Calculated properties

tetragonal Ba$_{16}$YAg$_8$Sc$_7$O$_{32}$ (I4/mmm, No. 139); r²SCAN; mean atomic volume 18 Å3/atom
orthorhombic Ba$_4$FeTaO$_8$ (Cmmm, No. 65); r²SCAN (on a learned potential's structures, which DFT didn't relax again where its forces were small, with any size correction from that potential's own relaxations) (remark: here with no correction for the supercell's size); E$_m$(V_O) along the lowest-barrier path 1.13 eV
trigonal Bi$_4$GeSe$_7$ (P$\bar{3}$m1, No. 164); G0W0 from r²SCAN (with r²SCAN's spin-orbit coupling added); calculated direct QP gap (G₀W₀+SOC) 0.33 eV; calculated G0W0+SOC direct–fundamental gap difference 0.00 eV
orthorhombic Y$_4$PtS$_2$ (Cmcm, No. 63); r²SCAN (remark: the magnetic order is undecided); maximum local moment m$_{max}$ 0.04 μB; saturation magnetisation μ_0M_s 0.03 T; absolute spin polarisation at the Fermi level 6 %
GdNi2 (Fd-3m), (331) surface; r²SCAN; surface energy γ 1.5 J m⁻²
tetragonal Ga$_4$GeSb$_2$Te (I$\bar{4}$2m, No. 121); r²SCAN+rVV10; elongation of the equilibrium crystal shape 1.05; flatness of the minimum-surface-energy crystal shape 1; dominant facet family's share of the equilibrium crystal shape (ECS) area 47 %; area-averaged γ of the equilibrium crystal shape (ECS) 0.732 J m⁻²; formation energy of a 5-nanometer particle -0.052 eV atom⁻¹; Wulff shape sphericity Ψ 0.94
triclinic Ga$_{31}$SbO$_{48}$ (P1, No. 1); r²SCANh; calculated energy band gap 1.9 eV
rhombohedral Na$_4$Al$_3$Si$_3$O$_{12}$(OH) (R3c, No. 161); r²SCAN+rVV10; modulus of elasticity in shear 28 GPa; Young's modulus of elasticity 73 GPa
trigonal Ba$_2$NiOsO$_6$ (P$\bar{3}$m1, No. 164); r²SCAN; mean atomic volume 13 Å3/atom; vs measured: volume 13.36 Å³/atom (diffraction)
tetragonal ordered CuIn$_{0.5}$Ga$_{0.5}$S$_2$ (I$\bar{4}$2m, No. 121); r²SCAN+rVV10; ρ$_{calc}$ 4.66 g/cm³; energy relative to competing phases 3 meV per atom; cohesive energy per atom 3.95 eV atom⁻¹
cubic RhIr$_7$ (Fm$\bar{3}$m, No. 225), isolated Cu solute atom; r²SCAN; enthalpy of solution of Cu 0.34 eV; solution enthalpy ΔH$_{sol}$ of Cu at the solid solubility limit 0.34 eV; volume change per Cu solute atom -1.9 Å3; solution enthalpy difference (at saturation minus from the element) 0.00 eV
orthorhombic Ag$_3$Sb (Pmmn, No. 59), (100) slab, slab: large; r²SCAN; r²SCAN ΔE$_{ads}$(H) 0.18 eV